Q: What does PET-OMAD-S (machine-learned potential) give for HgZnSeTe (R3m)?
A: The formation energy is -0.3 eV per atom.

Task: estimate the DFT-PBEsol result for PbSb2O6-type CaSb₂O₆ (P-31m) (remark: without LO-TO splitting).
Answer: highest zone-center phonon frequency 648 cm⁻¹

Q: What does MACE-MPA-0 (machine-learned potential) give for TiRhIrAl (P4mm)?
A: The volume is 14 Å³ per atom.

Task: estimate the DFT-PBEsol result for intermetallic Ag₃In (P-3m1).
Answer: resistivity at 300 K 5 μΩ cm

Q: What does DFT-PBEsol give for TiSiC₂ (P-4m2) (-1.6% equibiaxial strain in (110))?
A: The bulk modulus is 197 GPa.

Task: estimate the DFT-PBE result for hafnium zirconium niobium nitride (HfZr₂NbN₄) (P-6m2).
Answer: volume 12 Å³ per atom

Experimentally, Pt2Si (ZrH2 type, I4/mmm) at ambient pressure has a = 3.93, c = 5.92 Å. Experimentally, Pt2Si (α, ZrH2 type, I4/mmm) at ambient pressure has a density of 15.196 g/cm³ (at 34 at.% Si, X-ray density).
Task: estimate the DFT-PBEsol result for Pt2Si (I4/mmm) (at 6 GPa).
Answer: lattice constant a 3.903 Å, lattice constant c 5.879 Å, density 15.51 g/cm³, mean distance to the nearest neighbour 2.443 Å, shortest distance from Pt to its first shell of neighbours 2.443 Å and longest distance from Pt to its first shell of neighbours 2.940 Å

Task: estimate the PET-OMat-S (machine-learned potential) result for intermetallic IrCuAl₂ (P4/mmm).
Answer: shear modulus (Hill average) 64.23 GPa, Young's modulus (Hill average) 169.9 GPa, elastic constant C11 237.2 GPa, elastic constant C12 110.5 GPa, elastic constant C13 142.8 GPa and elastic constant C33 174.6 GPa

Task: estimate the DFT-PBEsol result for intermetallic Li₃Ag (Pm-3m).
Answer: transverse speed of sound in a polycrystal 1.944 km/s and elastic Debye temperature 255.7 K

Task: estimate the PBEsol on HSE06 bands + spin-orbit coupling result for B₃N₂As (I-4m2).
Answer: hole mobility at 300 K (in the basal plane) 123.0 cm²/(V s), hole mobility at 300 K (along c) 4.594 cm²/(V s), hole mobility at 300 K (in the strained plane, on average) 123.0 cm²/(V s) and hole mobility at 300 K (normal to the strained plane) 4.594 cm²/(V s)

In the lab, SnAs (Fm-3m) shows a = 5.7 Å (rock salt).
Q: What does DFT-PBEsol give for rock-salt SnAs (Fm-3m)?
A: The lattice constant a is 5.719 Å, the density is 6.877 g/cm³, the mean distance to the nearest neighbour is 2.859 Å and the mean distance from As to its 6 nearest neighbours is 2.859 Å.

Q: What does PET-OMAD-S (machine-learned potential) give for intermetallic Be₅Pt (F-43m) (remark: without LO-TO splitting)?
A: The highest zone-center phonon frequency is 880 cm⁻¹.

Q: What does DFT-PBEsol give for intermetallic NbMoRhAl (P4mm) (remark: doubtful: the cell is unstable against strain in DFT)?
A: The elastic constant C11 is 245.2 GPa, the elastic constant C12 is 212.7 GPa, the elastic constant C13 is 162.6 GPa, the elastic constant C33 is 317.1 GPa and the elastic constant C44 is -97.69 GPa.

Task: estimate the DFT-HSE06 result for In₄Sb₃As (P-43m) (remark: doubtful: it includes the strain energy of another functional's geometry).
Answer: energy of mixing from InAs and InSb in the F-43m structure 17.49 meV/atom

In the lab, Al2MgC2 (P-3m1) at ambient pressure shows a = 3.368 Å.
Q: What does DFT-PBEsol give for T2-Al₂MgC₂ (at p = 2 GPa)?
A: The lattice constant a is 3.363 Å, the lattice constant c is 5.731 Å, the density is 3.026 g/cm³, the mean distance to the nearest neighbour is 2.093 Å, the shortest distance from Mg to its first shell of neighbours is 2.476 Å and the longest distance from Mg to its first shell of neighbours is 2.790 Å.

As measured, Cu (Fm-3m) at ambient pressure has a volume of 11.58 Å³/atom (diffraction).
Task: estimate the DFT-PBEsol result for Cu (at p = 4.5 GPa).
Answer: volume 11 Å³ per atom

Q: What does DFT-PBE give for cubic BAs (at p = 10 GPa)?
A: The hole mass (harmonic mean over directions) is 0.234 m_e.

Q: What does PET-OMAD-S (machine-learned potential) give for calcium palladium phosphide (CaPd₂P₂) (I4/mmm) (remark: without LO-TO splitting)?
A: The highest zone-center phonon frequency is 451 cm⁻¹.

Experiment gives Mg2Ge (Fm-3m) a Debye temperature of 492 K (single crystal, from elastic constants).
Task: estimate the PET-OMAD-S (machine-learned potential) result for antifluorite Mg2Ge (Fm-3m).
Answer: Poisson's ratio (Hill average) 0.207, longitudinal speed of sound in a polycrystal 5.525 km/s, transverse speed of sound in a polycrystal 3.357 km/s and elastic Debye temperature 397.6 K

Task: estimate the optB88-vdW result for barium magnesium arsenide (BaMg₂As₂) (C2/m).
Answer: volume 28 Å³ per atom

Q: What does DFT-PBEsol give for WNb₂CN₂ (P-6m2)?
A: The elastic constant C33 is 735.9 GPa, the elastic constant C44 is 214.2 GPa, the Drude plasma energy (mean over directions) is 2.585 eV, the Drude plasma energy (in the basal plane) is 3.067 eV, the Drude plasma energy (along c) is 1.113 eV and the resistivity times mean free path, ρλ (mean over directions) is 24.33 10⁻¹⁶ Ω m².

As measured, TaKO3 (Pm-3m) has a volume of 12.69 Å³/atom (298 K, diffraction).
Q: What does DFT-PBE give for cubic TaKO₃?
A: The volume is 13 Å³ per atom.

Experimentally, Au (Fm-3m) has a volume of 16.88 Å³/atom (293 K, diffraction).
Task: estimate the PET-OMAD-S (machine-learned potential) result for Au.
Answer: volume 17 Å³ per atom

Task: estimate the GW (G₀W₀@PBEsol) result for GaSrSiH (P3m1).
Answer: calculated smallest direct gap 1.557 eV

Task: estimate the DFT-PBEsol result for MgAuSn (P63mc) (on the lattice of YAuSn).
Answer: density of states within about 0.2 eV of the Fermi level 0.485 states/eV per atom, Drude plasma energy (mean over directions) 6.299 eV, Drude plasma energy (in the basal plane) 5.989 eV, Drude plasma energy (along c) 6.877 eV, resistivity times mean free path, ρλ (mean over directions) 11.18 10⁻¹⁶ Ω m² and resistivity times mean free path, ρλ (in the basal plane) 12.82 10⁻¹⁶ Ω m²

Q: What does PET-OMat-S (machine-learned potential) give for HfTiSi (F-43m)?
A: The lowest optical phonon at the zone centre (negative if imaginary) is 136.4 cm⁻¹.

Measurements on MgO (Fm-3m) at ambient pressure find a volume of 9.33 Å³/atom (diffraction).
Q: What does PBE+D2 give for magnesium oxide (MgO) (at p = 4.5 GPa)?
A: The volume is 9 Å³ per atom.

Task: estimate the MACE-MPA-0 (machine-learned potential) result for intermetallic VNb (Pm-3m) (remark: without LO-TO splitting).
Answer: highest zone-center phonon frequency 205 cm⁻¹

Measurements on Li (bcc, Im-3m) at ambient pressure find a = 3.51 Å (higher-temperature allotrope) and a density of 0.53 g/cm³ (298 K).
Task: estimate the DFT-PBEsol result for Li (Im-3m) (at 1 GPa).
Answer: lattice constant a 3.352 Å, density 0.612 g/cm³, mean distance to the nearest neighbour 2.903 Å, shortest distance from Li to its first shell of neighbours 2.903 Å, longest distance from Li to its first shell of neighbours 2.903 Å and change in volume -6.383 %

Q: What does DFT-PBEsol give for potassium beryllium antimonide (K₄BeSb₂) (R-3m)?
A: The mean electron effective mass is 0.25 electron masses.

When unstrained AlP (F-43m) is measured, the band gap is 2.45 eV (300 K, indirect absorption edge).
Q: What does HSE06@PBE give for zinc-blende AlP (F-43m) (-2% uniaxial strain along [001])?
A: The calculated band gap is 2.1 eV.

Task: estimate the CHGNet 0.3.0 (machine-learned potential) result for hexagonal NbB₂ (-1% equibiaxial strain in (11-20)) (remark: without LO-TO splitting).
Answer: highest zone-center phonon frequency 514 cm⁻¹